How well do first-principles methods describe Li4MoO5 (P-1)?

Volume. Measurements give 8.91 Å³/atom (diffraction). Calculations give 8.67 Å³/atom with r2SCAN+rVV10, 8.82 Å³/atom with HSE06, 8.79 Å³/atom with r²SCAN and 8.79 Å³/atom with r2SCAN+U.